Computed values

formula, symmetry, system, method, remark, result, lab value
AlGaCu2S4, "I-4, no. 82", "neutral Cu-site vacancy (VCu) (site 1 of 2), +2.25% biaxial (001) strain, 32-atom supercell, elemental reference states", optB88-vdW, doubtful: it includes the strain energy of another functional's geometry, formation energy E_f 0.8 eV, -
NiPdSi2, "P2_1/m, no. 11", -, PET-OMat-S (machine-learned potential), -, E_f -0.5 eV atom⁻¹, -
GeSi2N4, P21/m, "(010) surface, 7.4 Å film", GGA-PBE, -, ionization energy 5.8 eV, -
GeBi2S2Te2, "R-3m, no. 166", -, MACE-MPA-0 (machine-learned potential), -, E_f 0.0 eV atom⁻¹, -
Mo2WO9, Cmmm, -, GGA-PBE, -, density 4.720 g/cm³; average distance from each atom to its closest neighbor 1.911 Å; cell length a 7.428 Å; cell length b 12.89 Å; lattice parameter c 3.820 Å; average distance between W and its 6 nearest neighbours 1.914 Å, -
Ga3AlP2As2, "Pm, no. 6", -, GGA-PBEsol, -, average distance between Al and its 4 nearest neighbours 2.395 Å; average distance between Ga and its 4 nearest neighbours 2.409 Å, -
greenockite (CdS), -, "(10-10)-oriented surface, thickness t = 14.5 Å", vdW-DF2, -, E_vac − E_CBM 4.8 eV, CdS (P63mc): electron affinity = 4.5 eV (approximate value)
CoMnP2, -, "(010) film, about 10 Å thick (on the ordered crystal's own axes)", GGA-PBE, "doubtful: a missing or small moment may come from starting with too little spin, or none", vacuum work function 4.9 eV, -
GdLaO3, P3m1, "(11-20) surface, 3.8 Å film", GGA-PBEsol, -, ionization energy 4.2 eV, -
InS, "P6_3/mmc, no. 194", "two-dimensional crystal, thickness of 3 layers", rev-vdW-DF2, -, electron effective mass m* 0.20 m_e, -
rutile SnO2(100) surface, "P4_2/mnm, no. 136", thickness t = 11.9 Å, PBE+D3, -, calculated direct band gap 1.013 eV, "bulk SnO2 (rutile, P42/mnm): band gap = 3.8 eV (powder, UV-vis-NIR diffuse reflectance)"
AlGa2P3(100) surface, "Imm2, no. 44", thickness t = 7.7 Å, GGA-PBEsol, -, average distance from each atom to its closest neighbor 2.332 Å; z_max − z_min of the slab's atomic positions 6.229 Å; minimum interatomic distance 2.319 Å, -
Cu2ZnSnS4, I-4, "neutral Sn interstitial, 32-atom cell", GGA-PBEsol, -, max. displacement of host atoms 1.894 Å, -
Al6Ag3Nb4Si3, "Pmm2, no. 25", -, PET-OMat-S (machine-learned potential), -, K_0 124 GPa, -
InSb-I, -, -, PET-OMat-S (machine-learned potential), -, v_L (polycrystal) 3.321 km/s; transverse sound velocity v_t of the polycrystalline aggregate 1.745 km/s; Debye temperature from elastic constants 175.2 K, "longitudinal speed of sound = 3.7 km/s, transverse speed of sound = 1.91 km/s (293 K), Debye temperature = 200 K (calorimetric, limit at 0 K)"
Mo4TaY, "F-43m, no. 216", -, DFT-LDA, -, density of states within about 0.4 eV of the Fermi energy 0.629 states/eV per atom, -